Simulation summary

MgTiF₆ (magnesium fluorotitanate) [Fm-3m], Mg-site In (In_Mg), on 1 of 4 sublattice sites by DFT-r2SCAN -> calculated largest eigenvalue gap in the neighborhood of the Fermi level 4.821 eV, calculated energy separation between the highest filled and lowest empty states 0.000 eV
CuBS2 [I-42d] by vdW-DF3-opt1 -> calculated largest eigenvalue gap in the neighborhood of the Fermi level 1.705 eV, calculated energy separation between the highest filled and lowest empty states 1.705 eV; vs lab value: band gap = 3.61 eV (powder, UV-Vis diffuse reflectance)
ordered Sn₀.₇₅Si₀.₂₅O₂ [Immm], Sn-site In (In_Sn) (site 1 of 2), on 1 of 9 sublattice sites by DFT-HSE06 -> calculated largest eigenvalue gap in the neighborhood of the Fermi level 3.229 eV, calculated energy separation between the highest filled and lowest empty states 0.000 eV
Ag₃CuIn₄Te₈ [P-4] by DSH -> calculated largest eigenvalue gap in the neighborhood of the Fermi level 1.189 eV, calculated energy separation between the highest filled and lowest empty states 1.189 eV